crystal & space group & theory & atomic volume [Å³ per atom] & observed \\
\hline
KNa2P & Pmmn & HSE06 & 28.1 & - \\
RbAgInCl6 & #5 & PBEsol & 30.6 & - \\
ordered W2.5Mo0.5Ni & #115 & EAM (force field) & 15.5 & - \\
Mg3Zr4 & #139 & EAM (force field) & 22.3 & - \\
gray As & R-3m & rVV10 & 23.7 & volume = 21.52 Å³/atom (299 K, diffraction) \\
MnFeCo3Pd3 & #12 & PBEsol & 12.6 & - \\
CaIr4Si2 & P42/mnm & PET-OMat-S (machine-learned potential) & 16.0 & - \\
PdAu2Sn2Sb2 & #12 & PET-OMAD-S (machine-learned potential) & 22.7 & - \\